r²SCAN gives La32O31Se8S16F (Pmm2) a formation energy of -3.15 eV/atom. r²SCAN predicts that yttrium bismuth oxide (YBi3O6) (R3c) has a formation energy of -1.91 eV/atom. r²SCAN+rVV10 gives Sm3YPt4O14 (R-3m) a formation energy of -2.25 eV/atom. r²SCAN gives γ-Cu5Zn8 a formation energy of -0.13 eV/atom. Measurements on it find a formation enthalpy of -158 kJ/mol (298 K). r²SCAN predicts that Fe2Ni3Al intermetallic (P4/mmm) has a formation energy of -0.25 eV/atom. optB86b-vdW gives TaWTe2S2 (R-3m) a formation energy of -0.57 eV/atom. r²SCAN predicts that titanium lead boride (Ti2PbB) (Cmcm) has a formation energy of -0.37 eV/atom. r²SCAN gives lutetium aluminum oxide (LuAlO3) (P63/mmc) a formation energy of -3.53 eV/atom. r²SCAN predicts that AuTi4N3 (P63/mmc) has a formation energy of -1.59 eV/atom. r²SCAN gives potassium titanium niobium nitride (KTi3Nb2N6) (P-3m1) a formation energy of -1.45 eV/atom. r²SCAN gives CuBe3Zn2 intermetallic (R-3m) a formation energy of -0.06 eV/atom. r²SCAN gives zirconium tantalum nitride (Zr2TaN3) (I4/mmm) a formation energy of -1.60 eV/atom. r²SCAN gives scandium vanadium carbide (Sc4V6C9) (Cm) a formation energy of -0.58 eV/atom. r²SCAN+rVV10 predicts that Hg3TeS2 (Cc) has a formation energy of -0.17 eV/atom. r²SCAN gives Zr3Ta8C7 (P-3m1) a formation energy of -0.79 eV/atom. r²SCAN gives ScHf3N4Te2 (P-3m1) a formation energy of -1.64 eV/atom. HSE06+D3 predicts that strontium silver copper telluride (SrAgCuTe2) (Pnma) has a formation energy of -0.86 eV/atom. r²SCAN predicts that calcium tantalum nitride (Ca2Ta3N6) (C2/m) has a formation energy of -1.39 eV/atom. r²SCAN gives FeCu intermetallic (Cmme) a formation energy of 0.07 eV/atom. When FeCu (alloy, Fm-3m) is measured, the formation enthalpy is 25.99 kJ/mol (DSC heat of decomposition into Fe and Cu). r²SCAN gives lithium zinc beryllium oxide (Li8ZnBe7O12) (P1) a formation energy of -2.42 eV/atom. r²SCAN predicts that 4H-BaRuO3 has a formation energy of -2.05 eV/atom. r²SCAN gives Cs3Ca8Ni8Ru16Si8P16 (Immm) a formation energy of -0.81 eV/atom. r²SCAN predicts that Ba4PtCu3 (Amm2) has a formation energy of -0.23 eV/atom. r²SCAN+D4 predicts that BiCu2SbSe2S2 (Pmn21) has a formation energy of -0.31 eV/atom. r²SCAN gives manganese titanium nitride (Mn3TiN4) (P4/mmm) a formation energy of -0.91 eV/atom. r²SCAN gives TaW2Pd intermetallic (P42/mmc) a formation energy of 0.12 eV/atom. r²SCAN predicts that Hf26Ta2Mo4C19N13 (P4/mmm) has a formation energy of -1.31 eV/atom. r²SCAN+U predicts that nickel platinum oxide (NiPtO3) (P21/c) has a formation energy of -0.90 eV/atom. r²SCAN+rVV10 predicts that Na3La4AgTe8 (R3m) has a formation energy of -1.51 eV/atom. r²SCAN+rVV10 gives Ni3Ga5GeSe12 (Cm) a formation energy of -0.52 eV/atom. r²SCAN gives Pb3Ru3O10 (P-3m1) a formation energy of -1.25 eV/atom. PBEsol predicts that Rh7AsP3 (I4/mmm) has a formation energy of -0.72 eV/atom.